Simulation summary

NbHfCN (P3m1)
functional: PET-MAD-S 1.6 (machine-learned potential)
Hill shear modulus: 170.5 GPa
Hill-averaged Young's modulus: 422.9 GPa
single-crystal elastic constant C11: 512.9 GPa
single-crystal elastic constant C12: 157.5 GPa
single-crystal elastic constant C13: 126.9 GPa
single-crystal elastic constant C33: 594.5 GPa

GaIn2N3 (P-3m1), on the lattice of Sc2GaN3
functional: PBEsol
average nearest-neighbor distance: 2.174 Å
mean distance between the indium site and the 6 closest atoms: 2.239 Å

alpha-Sn (Fd-3m)
functional: r2SCAN
calculated bandgap energy: 0.0 eV
measured: band gap = 0.0 eV (α, 0 K)

boron nitride (BN) (P6_3/mmc)
functional: GFN1-xTB (tight binding)
cell volume per atom: 6 Å^3/atom
measured: BN (F-43m): volume = 5.91 Å³/atom (diffraction)

zinc-blende InP (F-43m), +0.75% uniaxial strain along [001]
functional: LDA
cell volume per atom: 25 Å^3/atom
measured: unstrained InP (F-43m): volume = 25.41 Å³/atom (diffraction)

magnesium telluride (MgTe) (Fm-3m)
functional: r2SCAN
calculated bandgap energy: 1.0 eV
measured: MgTe (phase not stated): band gap = 3.49 eV

yttrium dicarbide (YC2) (P6/mmm)
functional: PBEsol
remark: doubtful
Fermi velocity averaged over the Fermi surface: 6.307 10⁵ m/s

AlB2N2P (I-4m2)
functional: WC
harmonic mean of the directional hole effective masses: 0.376 m0

Au2Na (Fd-3m)
functional: PBEsol
incompressibility: 88 GPa

SrGaGeH (P3m1), +3% biaxial strain in the (0001) plane, other dimensions held
functional: PBEsol
strain energy per atom: 15.94 meV per atom
avg. in-plane stress (+ = tension): 4.379 GPa

Cd2SrSi2 (P-3m1)
functional: PBEsol
product of resistivity and electron mean free path along the c direction: 15.88 10⁻¹⁶ Ω m²

chalcopyrite copper gallium telluride (I-42d)
functional: PBE0
calculated smallest valence-to-conduction band gap at the same k-point: 1.735 eV
measured: band gap = 1.23 eV (chalcopyrite)

NiRh3 (P-6m2)
functional: PBEsol
mean density of states in a window of roughly ±0.2 eV centred on E_F: 1.825 states/eV per atom
Fermi velocity averaged over the Fermi surface: 2.799 10⁵ m/s
Hill shear modulus: 105.5 GPa
Hill-averaged Young's modulus: 280.7 GPa
single-crystal elastic constant C11: 445.6 GPa
single-crystal elastic constant C12: 187.0 GPa

Ga2ScInN4 (P4mm)
functional: LDA
calculated bandgap energy: 0.6 eV

CuCdSi (P6_3/mmc)
functional: PET-MAD-S 1.6 (machine-learned potential)
cell volume per atom: 17 Å^3/atom

ω-titanium, at 12 GPa
functional: PBE
remark: without LO-TO splitting
highest Γ-point phonon frequency: 240 cm⁻¹

cubic boron arsenide (F-43m), +2.4% biaxial strain in the (110) plane, other dimensions held
functional: PBEsol
strain energy per atom: 17.15 meV per atom
avg. in-plane stress (+ = tension): 8.056 GPa

TaTiHf2N4 (I-4m2)
functional: PBEsol
lowest Γ-point phonon frequency excluding acoustic modes (imaginary reported as negative): 122.9 cm⁻¹

AgCuSi (P63/mmc)
functional: PBE
mean density of states in a window of roughly ±0.2 eV centred on E_F: 0.311 states/eV per atom

wurtzite gallium nitride (P6_3mc), -2% uniaxial strain along [0001]
functional: r²SCANh
calculated smallest valence-to-conduction band gap at the same k-point: 3.139 eV
measured: unstrained GaN (wurtzite, P63mc): band gap = 3.4 eV (at Γ)

HfTiCAs (P4/mmm)
functional: PBEsol
remark: without LO-TO splitting
highest Γ-point phonon frequency: 484 cm⁻¹

graphite (C) (P63/mmc), at 2 GPa
functional: rev-vdW-DF2
lattice parameter along the a axis: 2.461 Å
c-axis lattice parameter: 6.337 Å
crystallographic density D_x: 2.400 g/cm^3
average nearest-neighbor distance: 1.421 Å
shortest C nearest-neighbour distance: 1.421 Å
longest C–neighbour distance in the first coordination sphere: 1.421 Å
measured: C (graphite, P63/mmc) at ambient pressure: a = 2.461, c = 6.708 Å; C (hexagonal (graphite), P63/mmc) at ambient pressure: density = 2.25 g/cm³

pyrite iron disulfide
functional: PET-OMAD-S (machine-learned potential)
Hill shear modulus: 128.6 GPa
Hill-averaged Young's modulus: 307.6 GPa
single-crystal elastic constant C11: 403.8 GPa
single-crystal elastic constant C12: 50.74 GPa
single-crystal elastic constant C44: 103.9 GPa
Hill-averaged Poisson ratio: 0.196
measured: shear modulus = 125.7 GPa (pyrite, 298 K, Voigt-Reuss-Hill average), Young's modulus = 299.9 GPa (pyrite), C11 = 385.4 GPa (pyrite, single crystal, 301 K), C12 = 31 GPa (single crystal, 300 K), C44 = 114 GPa (pyrite, single crystal, 298 K), Poisson's ratio = 0.137 (pyrite)

AlAg (Pmmn)
functional: PBEsol
mean density of states in a window of roughly ±0.2 eV centred on E_F: 0.230 states/eV per atom
Fermi velocity averaged over the Fermi surface: 9.291 10⁵ m/s
Drude ħω_p (rms average over x, y and z): 6.477 eV
orientation-averaged ρλ product: 13.56 10⁻¹⁶ Ω m²